Simulation summary

Q: What does PBE give for monoclinic Na4WO5 (#12)?
A: The crystal density is 4.75 g/cm³, the energy above the convex hull of competing phases is 6 meV/atom and the cohesive energy of the solid is 4.81 eV atom⁻¹.

Task: estimate the HSE06 result for tetragonal K2PtBr4 (#123).
Answer: computed band gap E_g 2.72 eV

Q: What does r2SCAN+D4 give for OH2I2 (P21) (no spin)?
A: The crystal density is 3.61 g/cm³.

Q: What does r2SCAN give for orthorhombic K2VAsO5 (#26)?
A: The crystal density is 3.15 g/cm³ and the cohesive energy of the solid is 4.77 eV atom⁻¹.

In experiments on Ni2Si (Pnma), the Young's modulus is 160.88 GPa.
Task: estimate the r2SCAN result for orthorhombic Ni2Si.
Answer: elastic shear modulus 71.7 GPa and E-modulus 194 GPa

Task: estimate the r2SCAN result for tetragonal ThRe2Si2 (#139).
Answer: crystal density 12.32 g/cm³, energy above the convex hull of competing phases 94 meV/atom, cohesive energy of the solid 6.59 eV atom⁻¹ and Fermi-level density of states 0.90 per eV per atom

Task: estimate the PBE0 result for tetragonal Sr2ThF8 (#139).
Answer: computed direct band gap 9.80 eV, crystal density 4.75 g/cm³ and energy above the convex hull of competing phases 30 meV/atom

Q: What does r2SCAN give for tetragonal NbW3B4 (#123)?
A: The cell volume per atom is 11.3 Å^3/atom.

Q: What does HSE06 give for orthorhombic CsTaWO6 (#74)?
A: The computed direct band gap is 4.33 eV.

Task: estimate the r2SCAN result for triclinic Sr2Ge5N8 (#1).
Answer: formation energy -0.41 eV atom⁻¹

Q: What does r2SCAN+rVV10 give for Cs2AgRhCl6 (P-3m1)?
A: The computed band gap E_g is 1.55 eV.

Q: What does r2SCAN give for orthorhombic CsSnI3 (#63)?
A: The computed direct band gap is 2.03 eV.

Task: estimate the r2SCAN result for tetragonal YTa4C5 (#87).
Answer: cell volume per atom 11.8 Å^3/atom

Q: What does PBE give for tetragonal Li11O2Br7 (#139)?
A: The magnetization M is 0.00 μ_B/atom.

Q: What does r2SCAN+rVV10 give for cubic Th3Pt3Sb4 (#220)?
A: The elastic shear modulus is 63 GPa and the E-modulus is 162 GPa.

Task: estimate the PBE result for spinel AlV2O4 (#227).
Answer: computed band gap E_g 0.00 eV

Task: estimate the r2SCAN result for tetragonal Mn3Ni4As3 (#119).
Answer: cell volume per atom 13.8 Å^3/atom

Task: estimate the r2SCAN+rVV10 result for Na2CrCl4 (C2/m).
Answer: max. atomic moment 3.43 μ_B, spontaneous magnetization 0.00 T and energy of the lowest non-ferromagnetic order relative to the ferromagnetic state -8 meV per magnetic atom

Task: estimate the PBEsol result for cubic Cu2CoSn (#225).
Answer: max. atomic moment 1.10 μ_B, spontaneous magnetization 0.00 T, abs(P(E_F)) 0.0 % and energy of the lowest non-ferromagnetic order relative to the ferromagnetic state -27 meV per magnetic atom

Q: What does HSE06 give for monoclinic TlAuS2 (#12)?
A: The computed band gap E_g is 0.11 eV.

In experiments on AlPO4 (P3221), the formation enthalpy is -1734 kJ/mol (298.15 K, HF solution calorimetry of Juza et al.).
Task: estimate the r2SCAN+rVV10 result for trigonal AlPO4 (#147).
Answer: formation energy -2.82 eV atom⁻¹

Task: estimate the r2SCAN+rVV10 result for LiTlO2 (R-3m).
Answer: magnetization M 0.00 μ_B/atom

Task: estimate the PBE result for Co2Pd2Au (C2/m).
Answer: crystal density 12.26 g/cm³, energy above the convex hull of competing phases 126 meV/atom, cohesive energy of the solid 4.01 eV atom⁻¹ and Fermi-level density of states 0.93 per eV per atom

Task: estimate the r2SCAN+U, with Eu²⁺ and U = 5 eV result for trigonal Eu2IF3 (#164).
Answer: position of the lowest unoccupied 4f level (r2SCAN+U) 12.2 eV and position of the highest occupied 4f level (r2SCAN+U) 1.3 eV